Simulation summary

DFT-r2SCAN predicts that BaO<sub>5</sub>Y<sub>2</sub>Zn (No. 62) has an avg. Bader vol. (Ba) of 22.9 Å^3, an avg. Bader vol. (Y) of 12.1 Å^3, an avg. Bader vol. (Zn) of 9.4 Å^3 and an avg. Bader vol. (O) of 13.6 Å^3.
DFT-r2SCAN gives AlFe<sub>6</sub>Ge (No. 65) a spontaneous magnetization of 1.78 T and an electron spin polarisation at ε<sub>F</sub> of 19 %.
r2SCAN+rVV10 gives Ag<sub>2</sub>Ba<sub>3</sub>P<sub>4</sub>Zn<sub>2</sub> (No. 164) a V<sub>zz</sub> at the Ag nucleus of 26.6 ×10²¹ V/m², an EFG asymmetry (Ag) of 0.00, a V<sub>zz</sub> at the Zn nucleus of -2.38 ×10²¹ V/m², an EFG asymmetry (Zn) of 0.00, a magnitude of C<sub>Q</sub>(Zn) of 7.02 MHz and a highest NQR transition frequency for Zn of 2.10 MHz.
r2SCAN+rVV10 predicts that C<sub>24</sub>H<sub>12</sub>B<sub>2</sub>N<sub>4</sub>S<sub>4</sub> (No. 2) has an avg. Bader vol. (C) of 10.4 Å^3, an avg. Bader vol. (H) of 6.4 Å^3, an avg. Bader vol. (B) of 7.2 Å^3, an avg. Bader vol. (N) of 21.6 Å^3 and an avg. Bader vol. (S) of 29.2 Å^3.
r2SCAN+rVV10 shifted to the HSE06 gap gives C<sub>7</sub>H<sub>3</sub>Cl<sub>2</sub>NO<sub>4</sub> (No. 2) an absorption threshold for vertical transitions at α = 1 μm⁻¹ of 3.43 eV, a calculated energy difference ΔE (absorption onset minus band gap) of 0.07 eV, an absorption threshold for vertical transitions at α = 10 μm⁻¹ of 4.01 eV, an absorption coefficient at 589 nm from direct transitions of 0.00 per μm and an ideal solar cell efficiency for a 0.5 μm thick absorber with direct absorption only of 1.6 %.
DFT-r2SCAN predicts that Ni<sub>7</sub>Sb<sub>2</sub>Sn (No. 139) has a Ni 3d orbital occupancy per atom of 9.0, an occupied Ni 3d band centre relative to E<sub>F</sub> of -1.91 eV, a Sn 5s orbital occupancy per atom of 1.4, an occupied Sn 5s band centre relative to E<sub>F</sub> of -8.90 eV, a Sn 5p orbital occupancy per atom of 3.1 and an occupied Sn 5p band centre relative to E<sub>F</sub> of -4.62 eV.
In experiments on Pa (I4/mmm), the volume is 24.94 Å³/atom (diffraction). DFT-r2SCAN gives bct Pa an atomic volume of 24 Å³/atom.
r2SCAN+rVV10 gives Ca<sub>2</sub>Se<sub>5</sub>Sn<sub>2</sub> (No. 36) a heat of formation of -1.2 eV atom⁻¹.